First-principles data

Crystal  Symmetry  Theory  Formation energy [eV per atom]  experiment
YbZn₂(PO₄)₂  P1̄  DFT (r2SCAN)  -2.46  -
V₅Mo₃  Cmmm  DFT (r2SCAN)  -0.09  -
Co₂TiGa  Fm3̄m  DFT (r2SCAN)  -0.51  formation enthalpy -217 kJ/mol (give or take 0.027, at 298 K, by direct synthesis calorimetry)
HfCu₂Al₅  I4/mmm  DFT (r2SCAN)  -0.32  -